DFT-r2SCAN gives CdTe [R3m] (temperature: 300) a maximum directional lattice thermal conductivity at 300 K from the Boltzmann transport equation with r2SCAN of 4.49 W/(m·K), an isotopically pure average lattice thermal conductivity at 300 K (r2SCAN, BTE) of 4.32 W/(m·K), a four-phonon contribution to the total scattering rate of heat-carrying phonons at 300 K (BTE, r2SCAN) of 29.8 %, a phonon mean free path at 50% cumulative lattice thermal conductivity at 300 K (BTE, r2SCAN) of 133.6 nm, a lattice contribution to the thermal conductivity along a at 300 K (Boltzmann transport, r2SCAN functional) of 4.17 W/(m·K) and a lattice contribution to the thermal conductivity along b at 300 K (Boltzmann transport, r2SCAN meta-GGA) of 4.17 W/(m·K). Experiment gives CdTe (sphalerite, F-43m) a thermal conductivity of 5.85 W/(m K) (300 K). DFT-r2SCAN predicts that TiTcSn4 [I422] has a mean atomic volume of 20.7 Å3/atom. r2SCAN+U gives PdCrSbO6 [P42nm] a shear modulus G of 90 GPa and an elastic modulus (E) of 238 GPa. r2SCANh, of the electrons alone, at long wavelengths predicts that Ga2BP3O12 [P6_3/m] has a Δn of 0.022 and a refractive index n of 1.643. DFT-r2SCAN predicts that Ta4W3Ru [Pmmm] has a crystallographic density Dx of 17.33 g/cm3, a formation energy ΔEcp relative to the most competing phases of 4 meV per atom, a cohesive energy per atom of 7.96 eV/atom and a Fermi-level density of states of 0.40 per eV per atom. DFT-r2SCAN predicts that a (122) slab of Cu4Au3Al2 [P-1] has a vacuum work function of 4.89 eV. DFT-r2SCAN predicts that a (010) slab of ordered Mg0.5Zn0.5Ga [Pnma] has a surface energy of 0.74 J m-2. DFT-r2SCAN predicts that LiGdCuTe4 [P4/nmm] (remark: the magnetic order is undecided) has a magnetic moment of 0.99 Bohr magnetons per atom. Boltzmann equation in r2SCAN predicts that BaZn2Si2O7 [Cmcm] has a fractional contribution of intermode tunnelling to κph at T = 300 K from the phonon Boltzmann equation in r2SCAN of 11.48 %, a ratio of maximum to minimum directional lattice thermal conductivity at 300 K from the Boltzmann transport equation with the r2SCAN functional of 1.71, a κ_lat along the lowest-conductivity axis (T = 300 K, r²SCAN) of 1.98 W/(m·K), an average phonon linewidth-to-frequency ratio at 300 K from the Boltzmann transport equation with r2SCAN of 2.35 % and a direction-averaged lattice contribution to the thermal conductivity at 300 K from Boltzmann transport theory at the r2SCAN level of 2.76 W/(m·K). DFT-r2SCAN gives a (410) slab of BaZnSb2 [Pnma] a vacuum work function of 3.77 eV. DFT-r2SCAN gives Hf3Ni4Si4 [Immm] a theoretical E_gap of 0.00 eV. r2SCAN+U+rVV10 predicts that a (11-20) slab of CsBiMnCl6 [P312] has a surface energy of 0.26 J m-2. DFT-HSE06 predicts that ordered Sc2Te2.5Se0.5 [C2/m] has a theoretical E_gap of 0.00 eV. r2SCAN+rVV10 predicts that BiSb4S8 [F-43m] has a formation enthalpy of -0.18 eV/atom. r2SCAN+U gives LuMnO3 [Pnma] a magnetic moment of 0.80 Bohr magnetons per atom. DFT-r2SCAN gives BaRu2Ge2 [Fddd] a crystallographic density Dx of 7.45 g/cm3, a formation energy ΔEcp relative to the most competing phases of -125 meV per atom, a cohesive energy per atom of 5.02 eV/atom and a Fermi-level density of states of 0.27 per eV per atom. DFT-r2SCAN gives Y2SiS [I4_1/amd] a mean atomic volume of 23.3 Å3/atom. DFT-r2SCAN gives Na2Se2 [P6_3/mmc] a maximum directional lattice thermal conductivity at 300 K from the Boltzmann transport equation with r2SCAN of 1.38 W/(m·K). HSEsol predicts that B1 YN has a mean atomic volume of 14.3 Å3/atom. When it is measured, the volume is 14.50 Å³/atom (diffraction). Boltzmann equation in PET-OMat, on a structure that the potential relaxed and DFT didn't gives inverse spinel NiFe2O4 [Imma] (temperature: 300) (remark: without scattering by spins) a Tr(κL)/3 at 300 K (BTE, ML interatomic potential) of 21.80 W/(m·K), a κL along the highest-κL direction (BTE, MLIP, 300 K) of 22.72 W/(m·K), a min. principal κL (300 K, BTE, MLIP) of 20.43 W/(m·K), a max-to-min anisotropy ratio of the phonon thermal conductivity at 300 K from BTE calculations with a machine-learned force field of 1.11, a directionally averaged lattice thermal conductivity κL of the isotopically pure crystal at 300 K from the phonon BTE with an ML potential of 22.02 W/(m·K) and a lattice thermal conductivity along the a axis at 300 K from the Boltzmann transport equation with a machine learning interatomic potential of 22.72 W/(m·K). When NiFe2O4 (Fd-3m) is measured, the thermal conductivity is 12.3 W/(m K) (polycrystal, 93.3% dense, 300 K, laser flash diffusivity). When NiFe2O4 (inverse spinel, Fd-3m) is measured, the thermal conductivity is 3.8 W/(m K) (298 K, approximate value). the Wannier-Mott model (on r2SCAN's masses and permittivity) predicts that MgZnSe2 [P-4m2] (remark: by the Wannier-Mott model) has a theoretical exciton binding energy Eb accounted for in the optical band gap of 0.06 eV. DFT-r2SCAN predicts that Sr3CaO4 [Pm-3m] has a crystallographic density Dx of 4.65 g/cm3 and a formation energy ΔEcp relative to the most competing phases of 37 meV per atom. derived from displacements and Berry phases for the dielectric response (r2SCAN+U) gives wolframite-type MnMoO4 a wavenumber of the lowest infrared-active vibration of 146 cm-1. DFT-HSE06 predicts that MgSnAsP [Cc] has a theoretical E_gap of 1.69 eV.